First-principles data

PET-OMAD-S (machine-learned potential) predicts that SnPb2CGe2 (space group #119) has a lowest ω_opt(Γ) (< 0 if imaginary) of 33.27 cm⁻¹.

hybrid DFT (HSE06) predicts that the barium zirconium tin oxide Ba2ZrSnO6 (space group #123) (+2% uniaxial strain parallel to [110]) has a calculated energy gap of 4.9 eV. In the lab, unstrained BaZr0.5Sn0.5O3 (alloy, Pm-3m) shows a band gap of 4.2 eV (UV-vis diffuse reflectance at room temperature).

PET-OMat-S (machine-learned potential) predicts that Ta2NbAl9 (space group Fmmm) (-0.8% uniaxial strain along [001]) has a strain energy of 0.909 meV atom⁻¹ and a uniaxial stress (tension positive) of -2.230 GPa.

HSE06@PBE gives SiI3 (space group #12) (in the unit cell of SiBr3) a calculated direct band gap of 3.255 eV.

PET-OMat-S+D3(BJ) (machine-learned potential) gives In3GaTeSe3 (space group #156) a bulk elastic modulus of 29 GPa.

PBEsol+D3(BJ) predicts that InGa3Se3S (space group P3m1) has a hole eff. mass (directional harmonic avg.) of 0.178 m_e.

DFT-LDA gives BaTaAu4Al4 intermetallic (space group #99) (remark: doubtful: it includes the strain energy of another functional's geometry) an E_f of -0.3 eV per atom.

PBE+D3(BJ) predicts that the lithium aluminum hydride LiAlH4 (space group #88) (+2% uniaxial strain parallel to [001]) has an electron effective mass of 0.51 m_e.

DFT (r2SCAN) predicts that LuScSi2O7 (space group #5) (shear strain of +3.6% between the [010] and [001] directions) has an electron effective mass of 2.24 m_e.

r2SCAN+rVV10 gives the tungsten molybdenum selenide WMoSe4 (space group #156) an E_f of -0.4 eV per atom.

GFN1-xTB (tight binding) gives CuPt-ordered GaAlAs2 (space group #160) (remark: without LO-TO splitting) a highest-frequency Γ mode without LO–TO splitting of 322 cm⁻¹.

HSE06+D3(BJ)-ATM gives the potassium bismuth titanium oxide KBiTi2O6 (space group #225) a calculated direct band gap of 3.255 eV. When K0.5Bi0.5TiO3 (alloy, P4mm) is measured, the optical gap is 3.01 eV (ceramic, direct, UV-visible).

DFT (r2SCAN) predicts that NiAs-type MnSb (space group P63/mmc) (remark: not the ground state) has a total magnetic moment per atom of 0.0 μ_B/atom. In experiments on it, the saturation moment per atom is 1.75 μB.

DFT-LDA gives the tungsten tantalum selenide WTaSe4 (space group #164) (in the unit cell of WTaS4) a density of states within about 0.4 eV of the Fermi energy of 0.366 states/eV per atom.

PET-MAD-S 1.6 (machine-learned potential) gives BeCd2 intermetallic (space group #38) a GH of 25.72 GPa and a polycrystalline Young's modulus (Hill) of 66.90 GPa.

DFT-LDA predicts that a sheet of BiSbTe3 has an ionisation energy of 5.3 eV.